Calculated properties

| crystal | space group | case | method | remark | calculated band gap [eV] | lab value |
|---|---|---|---|---|---|---|
| silver | - | (10-10)-oriented film, about 10 Å thick, with Au for the outermost Ag | PW91 | - | 0.00 | - |
| (100) IrCoSi2 surface | P2_1 | 13.7 Å film | revPBE | - | 0.00 | - |
| niobium nitride | - | (10-10)-oriented film, about 8 Å thick, with Mo for the outermost Nb | PW91 | - | 0.00 | - |
| zinc selenide | - | (10-10)-oriented film, about 14 Å thick, with S for the outermost Se | PBEsol | - | 1.68 | - |
| (001) cadmium selenide surface | Fm-3m | 14.2 Å film | PBEsol | - | 0.00 | bulk CdSe (hexagonal (α)): band gap = 1.7 eV (direct) |
| (001) C54 titanium disilicide surface | Fddd | 8.6 Å film | PBE | - | 0.00 | bulk TiSi2 (Fddd): band gap = 0 eV (a metal, no gap) |
| 1T-HfSe2 | P-3m1 | - | LDA | doubtful: the gap is so narrow that the bands may be crossed or inverted | 0.12 | band gap = 1.1 eV |
| In2GaAsP2 | Cc | - | r2SCAN | - | 0.97 | - |
| wurtzite lithium chloride | - | - | r2SCAN | - | 6.57 | LiCl (phase not stated): band gap = 9.4 eV (minimum gap) |
| Al2Ga2As3Sb | Pmm2 | - | HSE03 | - | 1.03 | - |
| HfTeS2 | P21/m | sheet, 1 layer | PBE | - | 0.00 | - |
| (001) rutile titanium dioxide surface | - | 7.4 Å film | revPBE | - | 1.59 | bulk TiO2 (rutile, P42/mnm): band gap = 3.05 eV (crystalline) |
| InGaAl2O6 | P-3m1 | - | PBE | - | 2.74 | - |
| Sc3Ga2B4Al3N12 | P3 | - | r2SCAN | - | 2.24 | - |
| (100) FeB-type titanium monosilicide surface | Pnma | 16.3 Å film | r2SCAN+rVV10 | - | 0.00 | bulk TiSi (Pnma): band gap = 0 eV (metallic, no gap) |
| (010) hafnium oxide surface | P2_12_12 | 10.3 Å film | optB88-vdW | - | 2.60 | bulk HfO2 (amorphous): band gap = 5.7 eV (electron energy loss spectroscopy) |